| Compound | Symmetry | System | Theory | Volume [Å3/atom] | experiment |
|---|---|---|---|---|---|
| Cd3HgSe4 | P-43m | - | LDA | 27.7 | - |
| antifluorite dirubidium selenide | Fm-3m, cubic | at 4 GPa | SCAN | 36.2 | Rb2Se (Fm-3m) at ambient pressure: volume 42.97 Å³/atom (diffraction) |
| rock salt hafnium(III) nitride | - | -2.4% biaxial strain in the (001) plane | optB88-vdW | 11.1 | unstrained HfN (Fm-3m): volume 11.53 Å³/atom (diffraction) |
| Ag2SiTe3 | Cc | - | MACE-MPA-0 (machine-learned potential) | 31.4 | - |